First-principles data

1. MoHfN2 (space group P-6m2, no. 187), strained +2.25% in shear between [11-20] and [0001]: LDA N(E) within ~0.2 eV of E_F 0.291 states/eV per atom, average Fermi velocity 2.554 10⁵ m/s, ΔE vs. the undeformed cell 3.464 meV/atom, shear component of the stress tensor 4.604 GPa
2. In2CuAg5 (space group Pm, no. 6): PBEsol mass per unit volume 10.12 g/cc, ⟨d_NN⟩ 2.835 Å, lattice parameter a 4.993 Å, lattice parameter b 4.664 Å, lattice parameter c 5.868 Å, β (conventional cell) 90.43 °
3. SnIn3Cu4 (space group Pmm2, no. 25), uniaxially strained by +1% along [100]: PBEsol N(E) within ~0.2 eV of E_F 0.313 states/eV per atom, ΔE vs. the undeformed cell 0.295 meV/atom, uniaxial stress (tension positive) 0.516 GPa
4. MnCuMg6O8 (space group P4/mmm, no. 123): PBE+U volume 9.8 Å^3/atom
5. PdPtSi (space group F-43m, no. 216), (001)-plane biaxial strain: +3%, cell clamped out of plane: PBEsol ⟨d_NN⟩ 2.502 Å, minimum first-shell distance around Pd 2.502 Å, longest Pd bond length in the first coordination shell 2.502 Å
6. ZrS2, sheet: WC calculated minimum direct band gap 1.632 eV
7. CdZnSe2 (space group R3m): PBEsol+D3 bulk modulus 63 GPa
8. Al7PAs6 (space group R3m), +2.4% uniaxial strain along [0001]: PET-OMat-S (machine-learned potential) ΔE vs. the undeformed cell 5.205 meV/atom, uniaxial stress (tension positive) 3.009 GPa
9. Hf2ZrTiO8 (space group Pmm2), +1% biaxial strain in the (001) plane: PBE electron effective mass 1.34 m_0
10. WZ indium(III) phosphide: PBE bulk modulus 60 GPa [measured: InP (F-43m): bulk modulus 71 GPa (from measured elastic constants)]
11. AuKS5 (space group Ibam, no. 72): PBEsol (remark: doubtful: the differences between the cells may be largely numerical noise or rounding) electron effective mass 0.84 m_0
12. TiZrSi4 (space group F222, no. 22): PBEsol lattice parameter a 4.926 Å, lattice parameter b 8.423 Å, lattice parameter c 8.734 Å, mass per unit volume 4.608 g/cc, ⟨d_NN⟩ 2.589 Å